PBEsol gives ZrSrB4C4 (P4/m) a volume of 10.0 Å³ per atom.
Experimentally, unstrained Mn3O4 (hausmannite, I41/amd) has a density of 4.76 g/cm³. Experimentally, unstrained Mn3O4 (tetragonally distorted spinel, I41/amd) has a = 5.763, c = 9.471 Å (ceramic, X-ray diffraction). PBE gives Mn3O4 (I4_1/amd) (uniaxially strained by -2.25% along [001]) (remark: not the ground state) a lattice constant a of 5.863 Å, a lattice constant c of 9.398 Å, a density of 4.705 g/cm³, a mean distance to the nearest neighbour of 1.969 Å, a shortest distance from O to its first shell of neighbours of 1.958 Å and a longest distance from O to its first shell of neighbours of 2.030 Å.